r²SCAN predicts that CdMgSeTe [Pmm2] (on the lattice of MgZnSeTe) (remark: without LO-TO splitting) has a highest Γ-point phonon frequency of 327 cm⁻¹.
LAK gives Sn3SiTe8 [P-3m1] a DOS near EF (about ±0.4 eV) of 0.441 states/eV per atom.
r²SCAN gives CoFeNi2 [F-43m] a magnetization M of 1.49 Bohr magnetons per atom.
RPBE gives KAs [P212121] (at 3 GPa) an atomic volume of 30.4 Å³/atom. As measured, KAs (P212121) at ambient pressure has a volume of 31.13 Å³/atom (293 K, diffraction).